First-principles data

At the PBE+U level, CsCoAsO₄ [Pna2₁, orthorhombic] shows a largest spin moment on one atom of 2.690 μB.
Experiment gives TiSe2 (P-3m1) a volume of 21.80 Å³/atom (diffraction). At the PET-OMAD-S (machine-learned potential) level, TiSe₂ (titanium diselenide) [P4₂/nmc, tetragonal] shows a volume of 20.6 Å³ per atom.
According to PBE, Sr₂ZrFeO₆ [Fm-3m, cubic] (ε_[110] = -1.6%, uniaxial) has a net moment of 0.20 μB per atom.
Measurements on unstrained Ti (α, hcp, P63/mmc) find a = 2.95, c = 4.72 Å (phase stable below 880 C). Measurements on unstrained Ti (α, hexagonal, P63/mmc) find a density of 4.5 g/cm³. According to PBEsol, alpha-Ti [P63/mmc] (+1.5% uniaxial strain along [0001]) has a lattice constant a of 2.888 Å, a lattice constant c of 4.658 Å, a density of 4.726 g/cm³, a mean distance to the nearest neighbour of 2.864 Å, a shortest distance from Ti to its first shell of neighbours of 2.864 Å and a longest distance from Ti to its first shell of neighbours of 2.888 Å.
At the r2SCAN+rVV10 level, WRuSi [F-43m, cubic] (remark: doubtful) shows a density of states within about 0.2 eV of the Fermi level of 0.056 states/eV per atom.
At the PBE level, CuCd2ZnO4 [P3m1] shows a volume of 14.4 Å³ per atom.
According to PBE+D3(BJ), Bi₂Sb₂As₃Br₃ [Cm, monoclinic] has a volume of 28.2 Å³ per atom.
At the SevenNet-l3i5 (machine-learned potential) level, Ga₂AlAs₃ [Imm2, orthorhombic] (-1% equibiaxial strain in (001)) (remark: without LO-TO splitting) shows a top optical phonon of 332 cm⁻¹.
According to PBEsol, a 2D sheet of SnS (tin(II) sulfide) (cell parameters taken from PbS) has an ionization potential of 4.65 eV.
According to PET-OMAD-S (machine-learned potential), TiMoCSn [Pmm2] has a volume of 17.4 Å³ per atom.
According to PBEsol, HfZrMo4N6 [P312] (-1% biaxial strain in the (0001) plane) has a volume of 10.3 Å³ per atom.
According to PBEsol, ScInGa₂O₆ [R3, rhombohedral] (-1.5% equibiaxial strain in (0001)) has a lattice constant a of 5.108 Å, a lattice constant c of 14.20 Å, a density of 6.138 g/cm³, a mean distance to the nearest neighbour of 1.962 Å, a shortest distance from Sc to its first shell of neighbours of 2.027 Å and a longest distance from Sc to its first shell of neighbours of 2.185 Å.